Computed values

1. Ga2La (P6/mmm), biaxially strained by -1.2% in the (11-20) plane: PBEsol volume 23 Å³/atom; vs experiment: unstrained Ga2La (P6/mmm): volume 23.71 Å³/atom (diffraction)
2. Hf4Se5S3 (Pm), Pm order with 50% unlike pairs: rVV10 volume 25 Å³/atom
3. In2Sc3YN6 (Amm2), biaxially strained by -2.4% in the (001) plane: PET-OMAD-S (machine-learned potential) volume 12 Å³/atom
4. AlGa2As2P (P3m1): HSE06 volume 22 Å³/atom
5. Sn4Ni4Ru3FeMn4 (P-43m): MACE-MPA-0 (machine-learned potential) volume 15 Å³/atom
6. Al3Ga4As7 (R3): GFN1-xTB (tight binding) volume 23 Å³/atom
7. L12 Pt3Sn (Pm-3m): mBEEF volume 16 Å³/atom; vs experiment: volume 16.00 Å³/atom (diffraction)
8. In4NPSb2 (R3m), biaxially strained by -3% in the (0001) plane: PBEsol volume 26 Å³/atom